First-principles data

Within PET-OMAD-S+D3(BJ) (machine-learned potential), In8Se7S [Pm] (remark: without LO-TO splitting) is found to have a highest-frequency Γ mode without LO–TO splitting of 280 cm⁻¹.
Li5Ti2Ni5O12 [C2, No. 5] was studied in PBE+U, where its a equals 5.026 Å, its lattice parameter b equals 8.948 Å, its c-axis lattice parameter equals 9.831 Å and its β (conventional cell) equals 101.2 deg.
NbRuO4 [Cmmm, No. 65] (+0.5% biaxial strain in the (010) plane) was studied in GGA-PBE, where its calculated E_gap equals 0.00 eV.
RuSn2 [I4/mcm, No. 140] was studied in PET-OMat-S (machine-learned potential), where its average volume per atom equals 20.1 Å³/atom. As measured, it has a volume of 19.37 Å³/atom (diffraction).
Ga5InP6 [P3m1] was studied in HSE06@PBE, where its calculated lowest direct band-gap energy E_dir equals 1.958 eV.
AgCrSi2O6 [C2/c, No. 15] was studied in PBE+U, where its average volume per atom equals 11.4 Å³/atom.
Within PET-OMat-S (machine-learned potential), Co2Ni3Al5 [Cmmm] is found to have a lowest q = 0 optical phonon frequency ν_opt (minus sign if imaginary) of 53.19 cm⁻¹.
ScGa2AlO6 [R3, No. 146] was studied in GGA-PBE (remark: doubtful), where its hole effective mass m_h* harmonically averaged over directions equals 2.169 m_0.